Computed values

NbTa2 (P-3m1, No. 164)
functional: r2SCAN
density of states within about 0.2 eV of the Fermi level: 1.232 states/eV per atom

Mo3Ga (Pm-3n, No. 223), on the lattice of Mn3Ga
functional: WC
density of states within about 0.2 eV of the Fermi level: 0.243 states/eV per atom

CuGeSb2Te5 (P3m1, No. 156), -1% uniaxial strain along [1-100]
functional: vdW-DF-C09
density of states within about 0.2 eV of the Fermi level: 0.450 states/eV per atom

NiPt (P3m1, No. 156), +0.8% biaxial strain in the (11-20) plane
functional: PBE
density of states within about 0.2 eV of the Fermi level: 1.546 states/eV per atom
spin polarisation near the Fermi level: -64.45 %
largest spin moment on one atom: 0.829 μB
energy relative to the unstrained cell: 1.921 meV/atom
mean in-plane stress, positive in tension: 2.901 GPa
experiment: unstrained Ni0.5Pt0.5 (alloy, Fm-3m): ordered moment 0.28 μB (for Ni, magnetic diffuse neutron scattering)

β-tin-type InSb (I-4m2), +1.6% biaxial strain in the (001) plane
functional: PBE+D3(BJ)
density of states within about 0.2 eV of the Fermi level: 0.426 states/eV per atom
mean Fermi velocity: 11.72 10⁵ m/s
mean in-plane stress, positive in tension: 2.102 GPa

Ta2NbGe6 (C222, No. 21)
functional: PBEsol
density of states within about 0.2 eV of the Fermi level: 0.399 states/eV per atom

CdCuO2 (P-4m2, No. 115)
functional: PBE
density of states within about 0.2 eV of the Fermi level: 0.247 states/eV per atom
mean Fermi velocity: 4.790 10⁵ m/s

Ni (Fm-3m)
functional: PBE
density of states within about 0.2 eV of the Fermi level: 1.690 states/eV per atom
mean Fermi velocity: 2.850 10⁵ m/s
spin polarisation near the Fermi level: -79.81 %
shear modulus (Hill average): 97.32 GPa
Young's modulus (Hill average): 251.2 GPa
elastic constant C11: 282.1 GPa
experiment: shear modulus 76 GPa (electroformed), Young's modulus 214 GPa (fcc), C11 246.5 GPa (single crystal, 293 K, adiabatic)

LuNbSe4 (P-6m2), +1% biaxial strain in the (0001) plane
functional: r2SCAN+D3(BJ)
density of states within about 0.2 eV of the Fermi level: 1.105 states/eV per atom

PdCo3 (R-3m, No. 166), -0.75% biaxial strain in the (0001) plane
functional: WC
density of states within about 0.2 eV of the Fermi level: 1.148 states/eV per atom
mean Fermi velocity: 2.920 10⁵ m/s
spin polarisation near the Fermi level: -70.47 %
largest spin moment on one atom: 1.801 μB

Pb3Si5 (P3m1, No. 156)
functional: rev-vdW-DF2
density of states within about 0.2 eV of the Fermi level: 0.262 states/eV per atom

Co2NiSi6 (P-3m1)
functional: LDA
density of states within about 0.2 eV of the Fermi level: 0.220 states/eV per atom

NiAs-type molybdenum mononitride (P63/mmc, No. 194), +2% uniaxial strain along [1-100]
functional: r2SCAN
remark: doubtful: the k-mesh, or the interpolation on it, may be too coarse
density of states within about 0.2 eV of the Fermi level: 0.459 states/eV per atom
mean Fermi velocity: 7.027 10⁵ m/s

CoPtGeSi (Pm, No. 6), on the lattice of CoNiGeSi
functional: PBEsol
density of states within about 0.2 eV of the Fermi level: 0.249 states/eV per atom

Co4AgCu3 (I4/mmm, No. 139), +2.4% uniaxial strain along [001]
functional: PBE
density of states within about 0.2 eV of the Fermi level: 0.969 states/eV per atom
spin polarisation near the Fermi level: -69.98 %
largest spin moment on one atom: 1.817 μB
energy relative to the unstrained cell: 2.137 meV/atom

MoP (P-6m2)
functional: AM05
density of states within about 0.2 eV of the Fermi level: 0.385 states/eV per atom
mean Fermi velocity: 6.288 10⁵ m/s

HfTaVN3 (P3m1, No. 156)
functional: PBE
density of states within about 0.2 eV of the Fermi level: 0.601 states/eV per atom

tetramanganese nitride (P-43m, No. 215)
functional: PBE
remark: doubtful
density of states within about 0.2 eV of the Fermi level: 1.274 states/eV per atom

Fe3NiB4 (Pm, No. 6), +2.4% biaxial strain in the (010) plane
functional: optB88-vdW
density of states within about 0.2 eV of the Fermi level: 0.583 states/eV per atom
spin polarisation near the Fermi level: -54.18 %
largest spin moment on one atom: 1.096 μB

MnCoB2P2 (Pm, No. 6)
functional: PBEsol
density of states within about 0.2 eV of the Fermi level: 0.592 states/eV per atom
spin polarisation near the Fermi level: -1.97 %
largest spin moment on one atom: 0.562 μB

Hf2ZrN2 (R-3m), -2.4% biaxial strain in the (10-10) plane
functional: PBEsol
density of states within about 0.2 eV of the Fermi level: 0.383 states/eV per atom

SrCdAlSi2 (P3m1, No. 156)
functional: LDA
density of states within about 0.2 eV of the Fermi level: 0.409 states/eV per atom

ordered RuGe0.25Si0.75 (Pm, No. 6)
functional: r2SCAN
density of states within about 0.2 eV of the Fermi level: 0.640 states/eV per atom

HgMnSSe (P3m1, No. 156), on the lattice of HgZnSSe
functional: WC
remark: doubtful
density of states within about 0.2 eV of the Fermi level: 0.036 states/eV per atom
spin polarisation near the Fermi level: 32.44 %

Ta2WCN2 (Amm2, No. 38)
functional: rev-vdW-DF2
density of states within about 0.2 eV of the Fermi level: 0.134 states/eV per atom

Ni2AlAs (Pmn21), +0.8% biaxial strain in the (001) plane
functional: PBE
density of states within about 0.2 eV of the Fermi level: 0.315 states/eV per atom
energy relative to the unstrained cell: 1.015 meV/atom
mean in-plane stress, positive in tension: 1.540 GPa

Ti2Fe4SnC (P4/mmm, No. 123)
functional: rSCAN
remark: doubtful
density of states within about 0.2 eV of the Fermi level: 0.151 states/eV per atom

Ta3Sn (Pm-3n), +1.2% biaxial strain in the (001) plane
functional: r2SCAN
density of states within about 0.2 eV of the Fermi level: 1.010 states/eV per atom

TaZrC2 (P4/mmm, No. 123)
functional: LDA
density of states within about 0.2 eV of the Fermi level: 0.294 states/eV per atom
mean Fermi velocity: 7.341 10⁵ m/s

Ti2CoCu (P4/mmm, No. 123)
functional: revPBE
density of states within about 0.2 eV of the Fermi level: 1.141 states/eV per atom
mean Fermi velocity: 2.714 10⁵ m/s

NbWO4 (Cmmm, No. 65), +2.25% uniaxial strain along [001], other dimensions held
functional: PBE
density of states within about 0.2 eV of the Fermi level: 0.524 states/eV per atom
energy relative to the unstrained cell: 6.532 meV/atom
uniaxial stress, positive in tension: 8.279 GPa

Sr2CdOsO6 (Fm-3m, No. 225)
functional: PBEsol
density of states within about 0.2 eV of the Fermi level: 0.397 states/eV per atom
spin polarisation near the Fermi level: 93.56 %
largest spin moment on one atom: 1.291 μB